Simulation summary

We ran DFT (r2SCAN) on the Hf-Cu compound HfCu3 (space group No. 225) and found that its volume is 14 Å³/atom.
We ran r2SCAN+rVV10 on beryllium dichloride (space group No. 142) and found that its volume is 21 Å³/atom. In the lab, BeCl2 (I41/acd) shows a volume of 21.09 Å³/atom (diffraction).
We ran r2SCAN+rVV10 on AlCdSbTe (space group No. 9) and found that its volume is 32 Å³/atom.
We ran hybrid DFT (HSE06) on InAl4N5 (space group P21) and found that its volume is 11 Å³/atom.
When Ir3GeTe (space group P4/nmm) is calculated with r2SCAN+rVV10, the volume is 19 Å³/atom.
When CuMgF4 (copper magnesium fluoride) (space group No. 65) is calculated with r2SCAN+U, the volume is 11 Å³/atom.
When YAu8Sc7S16 (yttrium gold scandium sulfide) (space group No. 166) is calculated with r2SCANh, the volume is 23 Å³/atom.
When TlGaO2 (thallium gallium oxide) (space group No. 122) is calculated with DFT (r2SCAN), the volume is 16 Å³/atom.
When alpha-lead(IV) oxide is calculated with r2SCAN+rVV10, the volume is 14 Å³/atom. In the lab, it shows a volume of 13.49 Å³/atom (diffraction).
When Li3Be3As2P (space group Cmcm) is calculated with DFT (r2SCAN), the volume is 15 Å³/atom.
We ran DFT (r2SCAN) on hexagonal lanthanum(III) oxide (space group No. 164) and found that its volume is 16 Å³/atom. Experimentally, La2O3 (Ia-3) has a volume of 18.62 Å³/atom (diffraction).
When CuAgB2Se4 (space group No. 17) is calculated with DFT (r2SCAN), the volume is 18 Å³/atom.
When CdSnP14 (space group Pnma) is calculated with DFT (r2SCAN), the volume is 23 Å³/atom.
When Ti3InO (space group Pm-3m) is calculated with DFT (r2SCAN), the volume is 15 Å³/atom.
We ran r2SCAN+U on K2Cu3(SeO3)4 (space group C2/m) and found that its volume is 14 Å³/atom.
When Pd5Au2O8 (space group Cc) (no spin) is calculated with DFT (r2SCAN), the volume is 13 Å³/atom.